Computed values

compound & symmetry & measured & method & remark & result \\
\hline
ZrTi₂S₅Se & Cm, no. 8 & - & r²SCAN+rVV10 & - & density ρ 3.723 g/cm3; mean nearest-neighbor separation 2.441 Å; a 13.34 Å; unit-cell edge length b 3.525 Å; unit-cell edge length c 8.432 Å; conventional-cell β 106.4 ° \\
Ba₂N₂H & C2/c, no. 15 & - & HISS & - & calculated E_gap 0.0 eV \\
CoAuSn₄ & P4/mmm, no. 123 & - & PET-OMat-S (machine-learned potential) & - & second-order elastic constant C44 12.45 GPa; Hill-averaged Poisson ratio 0.376; polycrystalline P-wave velocity 3.239 km/s; transverse sound velocity v_t of the polycrystalline aggregate 1.443 km/s; Debye temperature derived from elastic moduli 170.8 K \\
Ti2Ag5Au & Cmmm & - & LDA & - & calculated E_gap 0.0 eV \\
MgZnSeTe & Cc & - & r2SCAN & - & lowest optical phonon frequency at Γ (imaginary shown as negative) 65.08 cm^-1; one-third of the trace of the high-frequency dielectric tensor 5.769; directionally averaged long-wavelength refractive index 2.402 \\
cubic BAs & F-43m & highest zone-centre phonon 697.7 cm⁻¹ (zinc blende, single crystal, Raman spectroscopy) & LDA & without LO-TO splitting & highest phonon wavenumber at q = 0 (without LO–TO splitting) 704 cm^-1 \\
TaMo & C2/m, no. 12 & - & WC & doubtful: it includes the strain energy of another functional's geometry & enthalpy of formation -0.2 eV per atom \\
RaAg₂Cl₆ & Immm, no. 71 & - & HSE06 & doubtful: it relaxed to a cell whose proportions differ from the given one's by over 8% & calculated E_gap 0.0 eV \\